First-principles data

Compound  Space group  System  measured  Method  Remark  Result
cubic Mg3HgS4  P-43m, #215  under 1 GPa  -  DFT-PBEsol  without LO-TO splitting  highest Γ-point phonon frequency 355 1/cm
tetragonal RhAlCu6  P4/mmm, #123  -  -  DFT-PBEsol  -  C44 110.6 GPa; ν_VRH 0.347; speed of sound (longitudinal, polycrystalline) 5.323 km/s; S-wave velocity of the polycrystalline material 2.577 km/s; Θ_D (elastic) 376.9 K
monoclinic TlSbF4  C2, #5  -  -  DFT-r2SCAN  -  static k value 10
In2AlAs2Sb  I-4m2  at 4.5 GPa  -  mBEEF  -  computed bandgap 0.7 eV
tetragonal Ta8AlGaGe2  P422, #89  -  -  TASK  -  average DOS within approximately ±0.4 eV of the Fermi level 0.492 states/eV per atom
trigonal Pb2GeSi9  P3m1, #156  -  -  DFT-PBEsol  -  lowest zone-centre optic mode frequency (negative when imaginary) 25.90 1/cm
tetragonal ScAl2N3  I-4m2, #119  +1% uniaxial strain parallel to [001]  -  SevenNet-0 (machine-learned potential)  -  cell volume per atom 12 Å³/atom
tetragonal Rb2MoCl4Br2  I4/mmm, #139  -  -  r2SCAN+SOC  -  total magnetic moment per atom 0.2 μB per atom
tetragonal Sc4AuZn3  P4/mmm, #123  -  -  DFT-HSE06  -  computed bandgap 0.0 eV
TlIn4Cl2Br3  C2/m  -  -  optB88-vdW  -  enthalpy of formation -1.1 eV per atom
tetragonal SnSi3  P-4m2, #115  under 0.5 GPa  -  DFT-r2SCAN  -  a-axis lattice constant 4.024 Å; c 5.740 Å; mass density 3.626 g cm⁻³; average nearest-neighbor distance 2.433 Å; min. Sn–1NN distance 2.556 Å; longest Sn bond length in the first coordination shell 2.556 Å
tetragonal LaY3Ag2  P4/mmm, #123  -  -  DFT-HSE06  -  computed bandgap 0.0 eV
tetragonal Zr4RhGe  I422, #97  -  -  DFT-PBEsol  -  enthalpy of formation -0.7 eV per atom
tetragonal Sc2ZrIn  P4/mmm, #123  -  -  LAK  -  average DOS within approximately ±0.4 eV of the Fermi level 0.836 states/eV per atom
orthorhombic MgZn3Se3Te  Amm2, #38  biaxially strained by -1.5% in the (001) plane  -  GAM  -  computed bandgap 1.1 eV
InGaN2  I-42d  -  -  DFT-r2SCAN  -  cell volume per atom 13 Å³/atom
tetragonal CuBiS2  I-42d, #122  -  CuBiS2 (Pnma): volume 21.81 Å³/atom (diffraction)  DFT-PBEsol  -  cell volume per atom 24 Å³/atom
Rb2InBiCl6  R3  -  -  DFT-HSE06  -  computed E_g (direct) 2.693 eV
rhombohedral Ga7P2Sb5  R3m, #160  -  -  PET-MAD-S 1.6+D3(BJ) (machine-learned potential)  -  enthalpy of formation -0.2 eV per atom
cubic LiVOsGe  F-43m, #216  constrained to the LiVOsSi lattice  -  PBE0  -  computed bandgap 1.6 eV
wurtzite indium phosphide  P6_3mc, #186  -  InP (cubic, F-43m): Debye temperature 420 K (300 K); InP (zincblende, F-43m): transverse speed of sound 3.103 km/s (300 K, one of two shear modes)  PET-OMAD-S (machine-learned potential)  -  S-wave velocity of the polycrystalline material 2.506 km/s; Θ_D (elastic) 283.3 K
Au3Ag2Sn  R32  -  -  PET-OMat-S (machine-learned potential)  -  lowest zone-centre optic mode frequency (negative when imaginary) 41.59 1/cm
tetragonal Ti4TaCo3  P4/mmm, #123  -  -  PET-OMat-S (machine-learned potential)  -  cell volume per atom 14 Å³/atom
Pd2HgCu3  P4/mmm  -  -  DFT-PBEsol  -  enthalpy of formation -0.1 eV per atom